| formula | space group | case | method | remark | result | observed |
|---|---|---|---|---|---|---|
| CdZn3Se4 | Pmm2 | - | HSE06 hybrid DFT | - | calculated band gap 2.10 eV | CdZn3Se4 (alloy, F-43m): band gap 2.46 eV (film, 15 K, photoluminescence) |
| ordered ZnS0.5Se0.5 | P3m1, no. 156 | - | DFT (PBEsol) | without LO-TO splitting | highest zone-center phonon frequency 304 cm-1 | - |
| alpha-tungsten hexachloride | - | at a pressure of 8 GPa | rev-vdW-DF2 | - | volume 19.8 Å³/atom | WCl6 (R-3) at ambient pressure: volume 25.50 Å³/atom (diffraction) |
| K4SnPbSe2Te2 | Pm, no. 6 | - | rev-vdW-DF2 | doubtful: it includes the strain energy of another functional's geometry | formation energy -0.83 eV/atom | - |
| ordered Ga0.5Al0.5P | P-4m2, no. 115 | biaxially strained by +1% in the (001) plane | PET-OMAD-S (machine-learned potential) | - | mean lattice thermal conductivity at 300 K 41.72 W/(m K); lattice thermal conductivity across the c axis at 300 K 44.78 W/(m K); lattice thermal conductivity along the c axis at 300 K 35.59 W/(m K); mean lattice thermal conductivity at 300 K with a single isotope of each element 42.62 W/(m K) | - |
| NaCP | Cc, no. 9 | - | DFT (PBEsol) | - | mean electron effective mass 0.49 m_e | - |
| Hf3C | Immm, no. 71 | fixed Ti3C cell | r2SCAN meta-GGA | - | density of states within about 0.2 eV of the Fermi level 0.807 states/eV per atom; mean Fermi velocity 3.254 10⁵ m/s | - |
| vanadium digermanide | P6222, no. 180 | - | r2SCAN meta-GGA | - | formation energy -0.13 eV/atom | - |
| V2SiO5 | I41/amd | -1.5% uniaxial strain along [001] | DFT (PBEsol) | without LO-TO splitting | highest zone-center phonon frequency 966 cm-1 | - |
| Cd4Sn2SeTe5 | P3m1, no. 156 | fixed Pb4Sn2SeTe5 cell | mBEEF | - | calculated smallest direct gap 0.925 eV | - |
| ScCu2Si2 | Fmmm, no. 69 | - | LAK | - | density of states within about 0.4 eV of the Fermi level 0.223 states/eV per atom | - |
| Sc2MnFeAu8 | I4/mmm, no. 139 | - | AM05 | doubtful: it includes the strain energy of another functional's geometry | formation energy -0.34 eV/atom | - |
| K3PS3 | R3m, no. 160 | - | DFT (PBEsol) | doubtful | mean electron effective mass 1.10 m_e | - |
| Zr4CuZn | P4/mmm | on the lattice of Ti4CuZn | r²SCAN+SOC | - | density of states within about 0.2 eV of the Fermi level 0.752 states/eV per atom | - |
| BaSrAg2Ge6 | Amm2, no. 38 | - | r2SCAN meta-GGA | - | density 6.471 g/cm³; mean distance to the nearest neighbour 2.793 Å; lattice constant c 10.49 Å; mean distance from Sr to its 18 nearest neighbours 3.556 Å; mean distance from Ba to its 18 nearest neighbours 3.564 Å | - |
| Cd3Se2Te | Imm2 | - | HSE06 hybrid DFT | - | volume 31.0 Å³/atom | - |
| Pb3Ge5 | Amm2, no. 38 | - | r2SCAN meta-GGA | - | lowest optical phonon at the zone centre (negative if imaginary) 24.69 cm⁻¹ | - |
| MoRu7 | Cmm2, no. 35 | - | DFT (PBEsol) | - | bulk modulus 337 GPa | - |
| Y3LiAl3Ge2 | P-62m, no. 189 | - | r2SCAN meta-GGA | - | volume 20.0 Å³/atom | - |
| SnGe3S8 | C2/m | - | PET-MAD-S 1.6+D3(BJ) (machine-learned potential) | - | bulk modulus 49 GPa | - |
| CaTlSeBr | R3m | - | rVV10 | - | hole mass (harmonic mean over directions) 0.497 m_e | - |
| KSrHf2O6 | P4/mmm, no. 123 | fixed KSrNb2O6 cell | HSE06 hybrid DFT | - | density of states within about 0.2 eV of the Fermi level 0.426 states/eV per atom | - |
| MoCoSi | P-62m | on the lattice of TiCoSi | SCAN | doubtful: the average over energy may be far from the value at the Fermi level itself, and can even change the other way | density of states within about 0.2 eV of the Fermi level 0.916 states/eV per atom | - |
| CsRbK2CuAs2 | R3m, no. 160 | - | r2SCAN meta-GGA | - | density of states within about 0.2 eV of the Fermi level 0.473 states/eV per atom; spin polarisation near the Fermi level -90.57 %; largest spin moment on one atom 0.173 μB | - |
| CrAl4 | Im-3m | - | HSE06 hybrid DFT | - | calculated band gap 0.26 eV | - |
| La2FeZnO6 | R-3 | at 10 GPa | DFT (PBEsol) | - | net magnetic moment 0.20 μB/atom | - |
| AlB2-type titanium diboride | P6/mmm, no. 191 | - | sX-LDA | - | calculated band gap 0.00 eV | band gap 0 eV (a metal, no gap) |
| In2PBi | I-42d | - | HISS | doubtful: the k-mesh, or the interpolation on it, may be too coarse | volume 30.5 Å³/atom | - |
| Cu3VSSe3 | R3m, no. 160 | - | DFT (PBEsol) | - | elastic Debye temperature 265.7 K | - |
| Lu2Rh2Sb | Immm, no. 71 | fixed La2Rh2Sb cell | r2SCAN meta-GGA | - | calculated band gap 0.00 eV | - |
| Pt7Ni2 | P-31m, no. 162 | - | PBEsol+SOC | - | density of states within about 0.2 eV of the Fermi level 1.657 states/eV per atom; largest spin moment on one atom 0.765 μB; largest orbital moment on one atom, in size 0.076 μB | - |
| RbCdIrBr6 | P312 | - | MACE-MPA-0+D3(BJ) (machine-learned potential) | - | volume 34.6 Å³/atom | - |